Simulation summary

With PET-OMAD-S (machine-learned potential), we obtain for MoGaAs (space group I4mm) a C44 of 122.4 GPa, a ν_H of 0.188, a polycrystalline longitudinal sound velocity of 6.009 km/s, a polycrystalline shear wave velocity of 3.727 km/s and a θ_D from elastic constants of 496.9 K.
With DFT (r2SCAN), we obtain for GeZrO4 (space group P-4m2, No. 115) (lattice fixed to that of HfZrO4) a calculated minimum vertical band gap of 0.663 eV.
Calculations on Co2Ni2GeSi3 (space group Pm, No. 6) with PET-OMat-S (machine-learned potential) yield a mean atomic volume of 12.4 Å³ per atom.
Calculations on WCo (space group Pm-3m) with WC yield a magnetic moment per atom of 0.00 μB per atom.
In the lab, Re (P63/mmc) shows a volume of 14.71 Å³/atom (diffraction). With DFT (PBE), we obtain for face-centered cubic Re a mean atomic volume of 15.0 Å³ per atom.
Calculations on MoFeIn (space group I4mm, No. 107) with RPBE yield a mean atomic volume of 16.4 Å³ per atom.
Calculations on SnGe2 (space group P-6m2, No. 187) (biaxial ε_∥ = +2%, (0001) plane) with DFT (PBE) yield a relative change in the (0001) interplanar spacing of -0.630 %.
Calculations on rutile HfO2 (space group P42/mnm, No. 136) with MACE-MPA-0 (machine-learned potential) yield an E − E(Pbca) of 12.94 meV atom⁻¹.
With DFT (PBE), we obtain for Ti6AlSiC4 (space group P-6m2, No. 187) (-3% strain applied along the [11-20] axis) a mean atomic volume of 12.2 Å³ per atom.
With DFT (PBEsol), we obtain for Mg2Cd2CaZnSe6 (space group Cm, No. 8) (remark: without LO-TO splitting) a highest optical phonon frequency at Γ of 296 cm⁻¹.
With MACE-MPA-0 (machine-learned potential), we obtain for ZrFeBC (space group P4mm) a bulk modulus of 194 GPa.
In experiments on SnO (P4/nmm), the volume is 18.13 Å³/atom (296 K, diffraction). Calculations on SnO (space group Cmce, No. 64) (Cmc2₁ starting structure) with r2SCAN+rVV10 yield a mean atomic volume of 17.6 Å³ per atom.
With DFT (PBEsol), we obtain for La3YFe4O12 (space group Im-3m, No. 229) a magnetic moment per atom of 0.55 μB per atom.
With DFT-LDA, we obtain for δ-TiN (biaxial ε_∥ = -1.5%, (001) plane) (remark: without LO-TO splitting) a highest optical phonon frequency at Γ of 601 cm⁻¹.
Calculations on Cd4SSeTe2 (space group C2/m) with DFT (PBE) yield an average of the 6 shortest interatomic distances from the Cd site of 2.935 angstrom.
With DFT (r2SCAN), we obtain for Ni2CuSn (space group Pm-3m, No. 221) a DOS within ~0.4 eV of E_F of 0.575 states/eV per atom.
With DFT (PBE), we obtain for Au6CTe (space group P-6m2) (remark: doubtful) a mean nearest-neighbour distance of 2.494 angstrom.
Calculations on Pb3SSe2 (space group C2/m, No. 12) (biaxial ε_∥ = +1.2%, (001) plane) with SevenNet-0 (machine-learned potential) yield a mean atomic volume of 29.3 Å³ per atom.
Calculations on Mg2SnSiO6 (space group R3) (+1.5% biaxial strain in the (10-10) plane) with DFT (PBE) yield a strain energy of 3.949 meV atom⁻¹ and an average in-plane stress (tensile positive) of 4.221 GPa.
With HSE06@PBE, we obtain for Ga2BAs3 (space group Imm2) (-1% biaxial strain in the (010) plane) a calculated electronic band gap of 1.14 eV.
With rev-vdW-DF2, we obtain for WReO6 (space group P21/m, No. 11) (lattice fixed to that of WMoO6) a DOS within ~0.4 eV of E_F of 0.219 states/eV per atom.
In experiments on Sn (I41/amd), the volume is 27.05 Å³/atom (diffraction). With DFT (PBEsol), we obtain for beta-Sn (space group I41/amd, No. 141) a mean atomic volume of 26.7 Å³ per atom.
Calculations on TaSnSe4 (space group P-3m1) (-1.5% biaxial strain in the (0001) plane) with PBE+D3(BJ) yield a DOS within ~0.2 eV of E_F of 0.315 states/eV per atom, a strain energy of 5.054 meV atom⁻¹ and an average in-plane stress (tensile positive) of -2.327 GPa.
With r2SCAN+SOC, we obtain for SnWO5 (space group Pmc21, No. 26) (-2% strain applied along the [001] axis) a strain energy of 0.751 meV atom⁻¹ and a tension-positive uniaxial stress of -0.747 GPa.
Calculations on Mg2TiO4 (space group Fd-3m, No. 227) (at 10 GPa) with DFT (r2SCAN) yield a calculated minimum vertical band gap of 5.171 eV.
Measurements on GaAl2N3 (alloy, P63mc) find a band gap of 4.87 eV (film, optical transmittance and reflectance). Calculations on GaAl2N3 (space group P3m1) (+3% uniaxial strain along [0001]) with GW (G0W0@PBE) yield a calculated minimum vertical band gap of 3.856 eV.
With GW (G0W0@PBEsol), we obtain for Mo2SeTe3 (space group P3m1, No. 156) a calculated minimum vertical band gap of 1.123 eV.
Calculations on Sn4Ge4SeTe7 (space group Cm) (-0.75% biaxial strain in the (100) plane) with PET-MAD-S 1.6 (machine-learned potential) yield a mean atomic volume of 30.4 Å³ per atom.
With DFT (r2SCAN), we obtain for ZrPtSi (space group F-43m, No. 216) a ΔH_f of -1.15 eV/atom.
Calculations on Mg3CdZn2O6 (space group Cm, No. 8) (biaxial ε_∥ = +1%, (001) plane) with DFT (PBE) yield a mean atomic volume of 13.1 Å³ per atom.
Calculations on NiAg3 (space group Pm-3m, No. 221) with DFT (PBE) yield a mass per unit volume of 9.905 g/cm³, a mean nearest-neighbour distance of 2.830 angstrom, a lattice parameter along the a axis of 4.002 angstrom and an average of the 12 shortest interatomic distances from the Ni site of 2.830 angstrom.
With DFT (PBEsol), we obtain for α-Li3N (+2% (0001) biaxial strain, out-of-plane dimension fixed) (remark: without LO-TO splitting) a highest optical phonon frequency at Γ of 684 cm⁻¹.